Computed values

formula & space group & system & functional & remark & theoretical energy band gap [eV] & experiment \\
\hline
barium silver nickel fluoride (BaAgNiF6) & No. 5 & - & GW (G0W0@r²SCAN) & A quasiparticle's weight comes out beyond what a band edge can have, so the gap is doubtful & 1.3 & - \\
Zn0.75Cd0.25SnAs2 & No. 122 & random mixed crystal & HSE06 hybrid DFT & - & 0.6 & - \\
CuAg2PS4 & No. 82 & - & GW (G0W0@r²SCAN) & - & 2.4 & - \\
chalcopyrite-type CuPN2 & - & - & GW (G0W0@r²SCAN) & - & 3.3 & - \\
CuInHfS3 & Cmcm & - & GW (G0W0@r²SCAN) & - & 1.7 & - \\
Cu2SrGeSe4 & No. 40 & - & GW (G0W0@r²SCAN) & - & 1.8 & - \\
CuInSnSe4 & I-4 & - & GW (G0W0@r²SCAN) & - & 1.3 & CuInSnSe4 (tetragonal): band gap = 0.71 eV \\
scandium titanium oxide (Sc2TiO5) & No. 36 & - & GW (G0W0@r²SCAN) & - & 5.3 & - \\
La3NiAl2O9 & P-3m1 & - & HSE06 hybrid DFT & - & 1.1 & - \\
monoclinic lanthanum vanadate & - & on the r2SCAN structure & G0W0@r²SCAN & - & 5.5 & optical gap = 3.4 eV (roughly, from a Tauc plot that assumes an indirect gap, at room temperature, by diffuse reflectance, on a polycrystal) \\
NiSi3P4 & No. 121 & - & GW (G0W0@r²SCAN) & - & 0.8 & - \\
cobalt titanium ruthenium oxide (CoTiRuO6) & No. 163 & - & HSE06 hybrid DFT & - & 1.4 & - \\
barium calcium antimonide (Ba3Ca2Sb3) & No. 193 & - & r²SCAN+rVV10 & - & 0.1 & - \\
yttrium copper tin sulfide (Y3CuSnS7) & No. 173 & - & GW (G0W0@r²SCAN) & - & 2.8 & - \\
rubidium indium neptunium sulfide (Rb3InNp3S8) & No. 166 & - & HSE06 hybrid DFT & - & 0.4 & - \\
AgInTeS & Cc & - & GW (G0W0@r²SCAN) & - & 1.3 & - \\